Calculated properties

[GGA-PBEsol] ordered Ge1.5Si1.5N4 in Pm: hole effective mass (harmonic mean over directions) = 1.281 m_e
[GGA-PBE] CrNbCN in P4/mmm (remark: not the ground state): E_f = -0.5 eV/atom
[GGA-PBEsol] lithium titanium oxide Li3Ti8O16 in P-4m2, [001] axis strained by +3%, remaining dimensions unchanged: calculated bandgap = 0.0 eV
[HSE03] MgGeN2 in P3m1, +1% biaxial strain in the (0001) plane, other dimensions held: calculated direct gap Eg,dir = 0.873 eV; vs experimental value: MgGeN2 (Pna21): band gap 4.28 eV (film, optical transmittance)
[GGA-PBEsol] rock-salt LiCl in Fm-3m, +2.4% biaxial strain in the (110) plane, other dimensions held: me* = 0.46 m_e
[MACE-MPA-0 (machine-learned potential)] KBiZr2O6 in C2/m: E_f = -2.6 eV/atom
[PET-OMat-S (machine-learned potential)] SbTe2, freestanding sheet (remark: without LO-TO splitting): highest optical phonon frequency at Γ = 189 cm^-1
[GGA-PBE] bismuth telluride BiTe in R-3m, ε_biax = +1% in the (0001) plane: lattice constant a = 4.886 Å, lattice constant c = 9.833 Å, density ρ = 8.247 g cm⁻³, nearest-neighbor distance averaged over all atoms = 3.263 Å, minimum first-shell distance around Bi = 3.263 Å, d_max from Bi to its first coordination shell = 3.263 Å; vs experimental value: unstrained BiTe (tsumoite, P-3m1): density 8.23 g/cm³
[PET-MAD-S 1.6 (machine-learned potential)] ordered Mg0.5Zn0.5O in C2/m: atomic volume = 10 Å³ per atom
[MACE-MPA-0 (machine-learned potential)] cobalt telluride Co2Te3 in R-3 (remark: without LO-TO splitting): highest optical phonon frequency at Γ = 211 cm^-1
[GGA-PBE] Ir2Co3 intermetallic in Immm, ε_biax = -1.5% in the (001) plane: d_max from Co to its first coordination shell = 2.805 Å, strain perpendicular to the (001) plane = 1.220 %
[SevenNet-l3i5 (machine-learned potential)] Al2AsSb in P-4m2 (remark: without LO-TO splitting): highest optical phonon frequency at Γ = 330 cm^-1
[LDA] CaBi2Pb in P4/mmm: N(E) within ~0.2 eV of EF = 0.585 states/eV per atom, ⟨vF⟩ = 6.840 10⁵ m/s
[GLLB-SC] rutile SnO2 in P42/mnm, ε_biax = +0.75% in the (110) plane: calculated direct gap Eg,dir = 2.916 eV; vs experimental value: unstrained SnO2 (rutile, P42/mnm): band gap 3.5 eV
[PBE+D3(BJ)] ordered GaTe0.5Se0.5 in P-3m1, ε_biax = +2% in the (0001) plane: lattice constant a = 4.012 Å, lattice constant c = 16.07 Å, density ρ = 5.130 g cm⁻³, nearest-neighbor distance averaged over all atoms = 2.530 Å, minimum first-shell distance around Se = 2.551 Å, d_max from Se to its first coordination shell = 2.551 Å
[WC] NiSc intermetallic in Pm-3m, +3% (001) biaxial strain, out-of-plane dimension fixed: ⟨vF⟩ = 5.815 10⁵ m/s
[AM05] Sn2HgSeTe2 in P3m1: N(E) within ~0.2 eV of EF = 0.423 states/eV per atom
[r²SCAN] Li2V3BiO8 in C2/c: calculated Eg sampled on the k-grid (possibly larger than the full-zone gap, set to 0 when less than 0.1 eV) = 0.20 eV
[PET-OMat-S (machine-learned potential)] TiMo4 intermetallic in R-3m, external pressure of 4 GPa: atomic volume = 16 Å³ per atom
[HSEsol] CrPCl, freestanding sheet, uniaxial strain of +3% in the sheet plane, transverse to the shortest primitive vector: total magnetic moment per atom = 0.7 μ_B/atom
[GGA-PBE] molybdenum selenide MoSe2, freestanding sheet: calculated bandgap = 1.4 eV
[GGA-PBE] niobium chromium nitride Nb3Cr2N5 in C2/m, ε_biax = +1.2% in the (100) plane: N(E) within ~0.2 eV of EF = 0.503 states/eV per atom, spin polarisation in the vicinity of the Fermi level = 20.59 %, highest spin magnetic moment among all atomic sites = 2.193 Bohr magnetons, E(ε) − E(0) = 4.513 meV atom⁻¹, direction-averaged in-plane stress σip (positive for tension) = 5.691 GPa
[PBE+D3(BJ)] Ga2Al3As4Sb in R3m: atomic volume = 24 Å³ per atom
[GGA-PBEsol] strontium scandium tantalum oxide Sr2ScTaO6 in P4/mmm: atomic volume = 13 Å³ per atom
[r2SCAN+rVV10] cadmium manganese telluride CdMn3Te4 in P-3m1 (remark: not the ground state; doubtful: it includes the strain energy of another functional's geometry): E_f = -0.4 eV/atom
[MACE-MPA-0 (machine-learned potential)] SnSi5C6 in P3m1, +3% uniaxial strain parallel to [0001]: E(ε) − E(0) = 12.90 meV atom⁻¹, applied uniaxial stress (σ > 0 for tension) = 11.78 GPa
[EAM (force field)] 3C-Ag: shear modulus (VRH average) = 29.84 GPa, E_VRH = 81.70 GPa, elastic stiffness coefficient c11 = 124.7 GPa, elastic stiffness coefficient c12 = 93.78 GPa, elastic stiffness coefficient c44 = 46.24 GPa; vs experimental value: shear modulus 29 GPa (fcc), Young's modulus 75.8 GPa (fcc), C11 122 GPa (cubic, single crystal, 298 K, adiabatic), C12 93.4 GPa (fcc, 298 K), C44 46 GPa (single crystal, 300 K)
[rSCAN] NbTeSe, freestanding sheet: N(E) within ~0.2 eV of EF = 0.987 states/eV per atom
[HSEsol] ordered PbTe0.75Se0.25, freestanding sheet: calculated bandgap = 1.6 eV
[GGA-PBE] C54 TiSi2 in Fddd, ε_biax = +1.5% in the (010) plane: lattice constant a = 4.880 Å, unit-cell parameter b = 8.251 Å, lattice constant c = 8.687 Å, density ρ = 3.951 g cm⁻³, nearest-neighbor distance averaged over all atoms = 2.576 Å, minimum first-shell distance around Ti = 2.593 Å; vs experimental value: TiSi2 (Fddd): a = 4.8, b = 8.268, c = 8.552 Å (diffraction, on the paper's own axes); unstrained TiSi2 (Fddd): density 4.13 g/cm³ (pycnometry)
[MACE-MPA-0 (machine-learned potential)] lithium titanium tungsten oxide Li2TiWO6 in R3 (remark: without LO-TO splitting): highest optical phonon frequency at Γ = 889 cm^-1
[HSE06@PBE] Cd4SnSiO8 in I-4, [001] axis strained by +1.5%, remaining dimensions unchanged: calculated bandgap = 2.5 eV